compound & symmetry & functional & remark & calculated band gap [eV] & measured \\
\hline
CuLi2NdOSSe & P4/nmm, no. 129 & r²SCAN+rVV10 & 4f levels left out & 1.86 & - \\
La4O12Ti3 & P2_1/c, no. 14 & r²SCANh & - & 4.19 & La4O12Ti3 (R-3): band gap = 3.95 eV (powder, diffuse reflectance onset) \\
BHgLiO3 & C2/c, no. 15 & DD-RSH-CAM with spin-orbit coupling & - & 4.43 & - \\
GaHgIn2P5Sn & C222_1, no. 20 & DD-r²SCANH with spin-orbit coupling & - & 1.23 & - \\
Sr3WN4 & P-421c & r²SCAN+rVV10 & - & 2.48 & - \\
O48OsSi15Ti8 & P1, no. 1 & r²SCANh & - & 2.04 & - \\
Ba2O6ThZr & P2_1/c, no. 14 & DFT-HSE06 & - & 5.41 & - \\
Ru2Si & P-62m, no. 189 & DFT-r2SCAN & - & 0.00 & - \\
ClMoSe & P-1, no. 2 & DFT-HSE06 & - & 1.46 & - \\
BiH2LiO4 & P2_1/c, no. 14 & DFT-HSE06 & - & 2.38 & - \\
Cd3O14Si4Sr3 & Cm, no. 8 & DFT-HSE06 & - & 4.43 & - \\
CaO3Sr & P4/nmm, no. 129 & DFT-r2SCAN & - & 3.46 & - \\